Calculated properties

Task: estimate the r²SCAN+rVV10 result for Cs2TlAlF6 (Fm-3m).
Answer: density 5.62 g/cm3, formation energy with respect to competing phases -20 meV atom⁻¹ and cohesive energy per atom 4.55 eV/atom

Task: estimate the r²SCAN result for a (110)-oriented surface of Hf2ON2 (Pnma).
Answer: ionization potential (IP) 5.80 eV

Q: What does HSE06 give for Ni6Ga2O9 (P-31m)?
A: The calculated smallest direct gap is 4.32 eV, the density is 6.52 g/cm3 and the formation energy with respect to competing phases is 68 meV atom⁻¹.

Task: estimate the r²SCAN result for VNi (P4/mmm).
Answer: shear modulus μ 92 GPa and elastic modulus 242 GPa

Task: estimate the r²SCAN result for the (101) surface of Ti4Re3Pd (P4/mmm).
Answer: WF 4.00 eV

Task: estimate the r²SCAN+rVV10 result for KNbTe2 (P-6m2).
Answer: shear modulus μ 31 GPa and elastic modulus 78 GPa

Task: estimate the r²SCAN result for the (010) surface of CuGaBPO6 (Cc).
Answer: ionization potential (IP) 5.38 eV

Q: What does r²SCAN give for Nb2Mo2Co3NiSi4 (P1)?
A: The maximum local moment m_max is 0.68 μ_B, the magnetization is 0.00 T, the magnitude of the spin polarisation of the Fermi-level density of states is 0.00 % and the lowest energy among non-FM spin configurations, referenced to FM is -7 meV per magnetic atom.

Q: What does the RPA on parting layers (on PBEsol's orbitals, with r²SCAN+D4's spacing and relaxation) give for HAsO3 (P-1)?
A: The RPA interlayer binding energy is 36.2 meV Å⁻².

Task: estimate the r²SCAN result for Re2B2C (P6_3/mmc).
Answer: compression modulus 389 GPa

Task: estimate the r²SCAN result for Sr2HfGeO6 (I4/m).
Answer: net magnetic moment μ 0.00 μB/atom

Q: What does r²SCAN+rVV10 give for AgGa5Se8 (I-4)?
A: The calculated smallest direct gap is 1.03 eV.

Q: What does r²SCAN give for the (11-24) surface of HoScB4 (P6/mmm)?
A: The WF is 3.38 eV.

Task: estimate the r²SCAN result for a (0001)-oriented surface of ZnWN2 (P6_3/mmc).
Answer: specific surface energy 1.60 J m-2

Task: estimate the r²SCAN result for a (0001)-oriented surface of RbSc(CO3)2 (R-3).
Answer: ionization potential (IP) 4.40 eV

Task: estimate the r²SCAN result for SrGdScZrS6 (Pmc2_1).
Answer: calculated band gap 0.57 eV

Q: What does G0W0 with spin-orbit coupling give for AsO2 (Pnma)?
A: The calculated band gap is 6.72 eV.

Q: What does r²SCAN give for Rb2LaPd5As2 (I4/mmm)?
A: The calculated band gap is 0.00 eV.

Experimentally, SrSO4 (Pnma) has a volume of 12.83 Å³/atom (diffraction).
Q: What does r²SCAN give for SrSO4 (Cmcm)?
A: The volume is 14.5 Å³/atom.

Task: estimate the r²SCAN result for K2SrCu4O8 (Immm).
Answer: density 3.97 g/cm3, formation energy with respect to competing phases 53 meV atom⁻¹ and cohesive energy per atom 4.04 eV/atom

Q: What does RPBE give for a (001)-oriented surface of Sc10Zr5Ru10Ag9Si (I4) (remark: on the Ag4Si side of (001), next to Sc and Si)?
A: The RPBE energy barrier for dissociative chemisorption of H2(g) is 0.64 eV and the transition-state energy E_TS for dissociative adsorption of H2 with the RPBE functional is 0.64 eV.

Task: estimate the r²SCAN result for Tc6CoIr3 (P2_1/m).
Answer: volume 13.8 Å³/atom

Task: estimate the r²SCAN result for LiSi2N3 (Cc).
Answer: ΔH_f -1.26 eV/atom

Q: What does r²SCAN, against HSE06's band edges give for an O vacancy (VO) in Y3AlO6 (R-3)?
A: The O vacancy donor level below the CBM is 2.08 eV and the E_A − E_V is 5.72 eV.